Calculated properties

formula; space group; system; theory; remark; result; lab value
LaCuNiGe2; I-4m2; -; PBEsol; -; "resistivity times mean free path, ρλ (in the basal plane) 14.75 10⁻¹⁶ Ω m²; resistivity times mean free path, ρλ (along c) 9.479 10⁻¹⁶ Ω m²; Poisson's ratio (Hill average) 0.309; longitudinal speed of sound in a polycrystal 4.806 km/s; transverse speed of sound in a polycrystal 2.529 km/s; elastic Debye temperature 326.1 K"; -
MgTe; F-43m; -; TASK; -; computed band gap 4.36 eV; band gap 3.6 eV
Ag2CdSiSe3Te; Cm; -; TPSS; -; computed band gap 0.44 eV; -
RbKAu2C4; I4/mmm; -; rSCAN; -; mean electron effective mass 0.46 m_e; -
Cd4S3Te; Amm2; -; HSE06; -; volume 27.8 Å³/atom; -
HgCdSe2; R3m; -; rev-vdW-DF2; without LO-TO splitting; highest zone-center phonon frequency 181 cm-1; -
CdHgVO4; Cm; -; HSE06; -; computed band gap 2.60 eV; -
CaMnCr4Se8; F-43m; +1% uniaxial strain along [111]; HSE06; -; "largest spin moment on one atom 4.561 μB; energy relative to the unstrained cell 0.520 meV/atom; uniaxial stress, positive in tension 0.729 GPa"; -